DFT results

HSE06 hybrid DFT run on In2GaSbN4 (Amm2), constrained to the In2GaAlN4 lattice finished: computed band gap = 0.00 eV
LDA (VWN) run on intermetallic Ag2Sn (Cmcm), constrained to the Ag2Al lattice finished: computed band gap = 0.00 eV
PBEsol+DMFT run on Ni2Cu3Pt3Al2 (Pm) finished: computed band gap = 0.00 eV
r2SCAN meta-GGA run on Hg2PoTe (P4/mmm), uniaxially strained by +3% along [110] finished: computed band gap = 0.00 eV
PBEsol+DMFT run on WNb3S7Te (Pm), -2.4% biaxial strain in the (001) plane finished: computed band gap = 0.00 eV
GGA-PBEsol run on intermetallic Y2Mn3CoGa4 (P-4m2), constrained to the Y2Mn3CoSi4 lattice finished: computed band gap = 0.00 eV
mBEEF run on La2Ni4GeSb3 (P-4m2) finished: computed band gap = 0.00 eV
HSE06@PBE run on indium gallium aluminum nitride (InGa3Al2N6) (R3), (11-20) biaxial strain, ε∥ = -3%, ε⊥ = 0 finished: computed band gap = 3.60 eV
rSCAN run on strontium calcium thallium oxide (SrCa2Tl4O9) (R32) finished: computed band gap = 0.53 eV
HSE06 hybrid DFT run on SrGeH6 (R-3m) finished: computed band gap = 1.48 eV
rev-vdW-DF2 run on Si5Ge6C (Pm), under an applied pressure of 6 GPa finished: computed band gap = 0.00 eV
HSE06 hybrid DFT run on rubidium iodide (RbI) (R3m) finished: computed band gap = 4.66 eV; vs lab value: RbI (Fm-3m): band gap = 5.8 eV
DFT-LDA run on orthorhombic SrCuO2, [001]–[100] shear strain: +1.12% finished: computed band gap = 0.00 eV; vs lab value: SrCuO2 (Cmcm): optical gap = 1.42 eV (roughly, for light polarised along the Cu–O chains, at 300 K, by optical absorption and photoreflectance, on a single crystal)
GGA-PBEsol run on intermetallic Al3Cu4 (I4/mmm), uniaxially strained by +0.5% along [001] finished: computed band gap = 0.00 eV; vs lab value: unstrained Al3Cu4 (monoclinic): band gap = 0 eV (metallic, no gap)
r2SCAN+rVV10 run on CrSbBi (C2/m), constrained to the MoSbBi lattice finished: computed band gap = 0.00 eV
HSE06 hybrid DFT run on sodium cadmium manganese chloride (Na2CdMnCl6) (R3) finished: computed band gap = 3.99 eV